DFT results

Ca2Bi5Sb in P4/mmm | r²SCAN, from the optical spectrum | Drude plasma energy ħω_p 6.74 eV
lead bismuth oxybromide in P3m1 | r2SCAN | magnetic moment per atom 0.00 μB/atom
Ni2P3S in P-1, temperature: 300 | PET-MAD, anharmonic (SCPH), static frequency at 300 K, on a structure that the potential relaxed and DFT didn't | static ω(Γ) of the lowest optical branch at T = 300 K (SCPH, MLIP) 72 cm⁻¹
Na7SbS6 in R3, gap: HSE06, wavelength: 480, thickness: 500 | r²SCAN with independent particles and HSE06's gap | difference in optical absorption threshold between polarizations 0.27 eV | α(480 nm) 1.31 per μm | theoretical maximum solar cell efficiency for a film 500 nm thick 17.0 % | ε∞ (IPA) 3.81
BaNiS2 in P4/nmm | r²SCAN+rVV10 | magnetic moment per atom 0.00 μB/atom
Mg5Ga3Sn in Amm2 | r2SCAN | magnetic moment per atom 0.00 μB/atom
ordered W0.5Mo0.5Te2 in P-6m2 | a calculation of effective masses (r²SCAN on HSE06+D3's structure, without spin-orbit coupling) | smallest principal effective mass of holes 1.05 m_e | hole effective mass in the heaviest direction 3.16 m_e | energy separation between the highest and second-highest valence bands at the VBM k-point 0.34 eV | smallest splitting between the lowest and next conduction bands near the conduction band minimum 0.55 eV | smallest energy separation to the next band among states near the valence band maximum 0.01 eV
Mg2PdB2 in R-3m | r2SCAN | magnetic moment per atom 0.00 μB/atom
RbLaSe2 in R-3m | DD-r²SCANH with spin-orbit coupling | computed band-gap energy 3.56 eV
SbAsO4 in Pnma | HSE06 | atomic volume 16.6 A^3/atom [experiment: SbAsO4 (P21/m): volume = 14.65 Å³/atom (diffraction)]
PtSi2P2 in P2_1 | r2SCAN | formation enthalpy -0.47 eV atom⁻¹
CsBeAs in Imma | r2SCAN | D_calc 4.00 g cm⁻³ | formation energy ΔEcp relative to the most competing phases 18 meV/atom | energy of cohesion 3.01 eV atom⁻¹